{"compound": "Hf5C3Si2", "space_group": "C2/m", "system": "under 3 GPa", "method": "r2SCAN", "volume [Å³/atom]": 15}
{"compound": "ScAlO3", "space_group": "I4/mcm", "method": "GW (G₀W₀@PBE)", "computed smallest direct gap [eV]": 4.843}
{"compound": "Ti2TaCo3", "space_group": "Cm", "system": "[001] axis strained by -2.4%, remaining dimensions unchanged", "method": "PBEsol", "computed band gap [eV]": 0.0}
{"compound": "La2AlAs3", "space_group": "P-6m2", "system": "under 1 GPa", "method": "PBEsol", "lattice constant a [Å]": 4.057, "lattice constant c [Å]": 10.54, "density [g/cm³]": 5.855, "mean distance to the nearest neighbour [Å]": 2.889, "shortest distance from La to its first shell of neighbours [Å]": 2.997, "longest distance from La to its first shell of neighbours [Å]": 3.348}
{"compound": "MgSO4", "space_group": "F-43m", "system": "at 1.5 GPa", "experimental value": "MgSO4 (Pnma) at ambient pressure: volume = 11.35 Å³/atom (diffraction)", "method": "r2SCAN", "volume [Å³/atom]": 19}
{"compound": "ZrTa2N3", "space_group": "C2/m", "system": "under 5 GPa", "method": "PET-MAD-S 1.6 (machine-learned potential)", "volume [Å³/atom]": 11}
{"compound": "ZrSe2", "space_group": "Pa-3", "method": "GFN1-xTB (tight binding)", "volume [Å³/atom]": 23}
{"compound": "WTiAl10", "space_group": "P312", "system": "uniaxial strain ε = -1% along [0001]", "method": "PBEsol", "volume [Å³/atom]": 15}
{"compound": "alpha-sodium disulfide", "system": "uniaxial strain ε = +1% along [11-20]", "experimental value": "unstrained NaS (R-3m): volume = 26.23 Å³/atom (diffraction)", "method": "PET-MAD-S 1.6 (machine-learned potential)", "volume [Å³/atom]": 22}
{"compound": "TaNb3P4", "space_group": "C2", "system": "+3% biaxial strain in the (010) plane, other dimensions held", "method": "PBEsol", "mean distance to the nearest neighbour [Å]": 2.555, "shortest distance from Nb to its first shell of neighbours [Å]": 2.553, "longest distance from Nb to its first shell of neighbours [Å]": 2.587}
{"compound": "MoC", "space_group": "P63/mmc", "method": "LDA", "volume [Å³/atom]": 12}
{"compound": "VTiCN", "space_group": "P4/mmm", "system": "+1.2% [001]/[110] shear strain", "method": "LDA", "mean distance to the nearest neighbour [Å]": 2.053, "shortest distance from Ti to its first shell of neighbours [Å]": 2.053, "longest distance from Ti to its first shell of neighbours [Å]": 2.081}
{"compound": "O3-lithium cobalt oxide", "method": "r2SCAN", "computed band gap [eV]": 1.8}
{"compound": "HfTiV2O8", "space_group": "C222", "method": "rSCAN", "density of states within about 0.4 eV of the Fermi level [states/eV per atom]": 0.407, "spin polarisation near the Fermi level [%]": 99.57, "largest spin moment on one atom [μB]": 1.053}
{"compound": "Ba2ZrPbO6", "space_group": "I4/m", "system": "ε_biax = +1.6% in the (001) plane, all other strains zero", "method": "HSE06@PBE", "computed smallest direct gap [eV]": 3.627}
{"compound": "Sn2Ge3S5", "space_group": "C2/m", "method": "MACE-MPA-0 (machine-learned potential)", "energy of formation [eV/atom]": -0.3}
{"compound": "Mg2HgS2Se", "space_group": "Cm", "method": "PBE", "mean electron mass [m_e]": 0.19}
{"compound": "TiWN2", "space_group": "P-3m1", "system": "under 15 GPa", "method": "revPBE", "density of states within about 0.2 eV of the Fermi level [states/eV per atom]": 0.200}
{"compound": "austenite (iron)", "experimental value": "Young's modulus = 120 GPa (austenite (fcc), 1185 K, dynamic technique), C11 = 154 GPa (γ (fcc), single crystal, 1428 K, adiabatic, approximate); Fe (Im-3m): shear modulus = 81.6 GPa (293 K)", "method": "PBE", "remark": "not the ground state", "density of states within about 0.2 eV of the Fermi level [states/eV per atom]": 1.479, "mean Fermi velocity [10⁵ m/s]": 3.750, "spin polarisation near the Fermi level [%]": 15.54, "shear modulus (Hill average) [GPa]": 138.7, "Young's modulus (Hill average) [GPa]": 340.9, "elastic constant C11 [GPa]": 333.7}
{"compound": "Ba2LuSbO6", "space_group": "Fm-3m", "method": "MACE-MPA-0 (machine-learned potential)", "energy of formation [eV/atom]": -2.9}
{"compound": "rock-salt HfN", "space_group": "Fm-3m", "experimental value": "volume = 11.53 Å³/atom (diffraction)", "method": "PBE", "volume [Å³/atom]": 12}
{"compound": "Dy2Fe11Co6B3", "space_group": "R-3m", "method": "PBE", "energy of formation [eV/atom]": -0.1}
{"compound": "Ta2VRu3B3", "space_group": "Pmma", "method": "PBE", "energy of formation [eV/atom]": -0.5}
{"compound": "Ru2PtNiGe4", "space_group": "Pm", "system": "uniaxial strain ε = -2% along [100]", "method": "PBEsol", "density of states within about 0.4 eV of the Fermi level [states/eV per atom]": 0.450, "energy relative to the unstrained cell [meV/atom]": 2.910, "uniaxial stress, positive in tension [GPa]": -3.376}
{"compound": "Ta2O5", "space_group": "Cm", "method": "r2SCAN", "mean electron mass [m_e]": 2.32}
{"compound": "Zr5Te2Se2", "space_group": "C2/m", "system": "+2% biaxial strain in the (100) plane", "method": "LDA", "longest distance from Se to its first shell of neighbours [Å]": 2.820, "strain normal to the (100) plane [%]": -1.689}
{"compound": "Sb2Ga3AlP6", "space_group": "P1", "method": "PBE", "volume [Å³/atom]": 22}
{"compound": "Hf2ZrTiO8", "space_group": "P-4m2", "system": "+2.4% biaxial strain in the (001) plane, other dimensions held", "method": "LDA", "remark": "doubtful", "longest distance from Zr to its first shell of neighbours [Å]": 2.160}
{"compound": "YAlN2", "space_group": "P3m1", "method": "PBEsol", "hole mass (harmonic mean over directions) [m_e]": 1.889}
{"compound": "niobium diselenide (NbSe2)", "space_group": "I4_1/a", "method": "PBE", "density of states within about 0.4 eV of the Fermi level [states/eV per atom]": 0.465}
{"compound": "Cu6S4SeTe", "space_group": "P3m1", "method": "PBEsol", "elastic constant C33 [GPa]": 128.6, "elastic constant C44 [GPa]": 14.26}
{"compound": "Ni9Ga3C", "space_group": "P4/mmm", "method": "MACE-MPA-0 (machine-learned potential)", "volume [Å³/atom]": 11}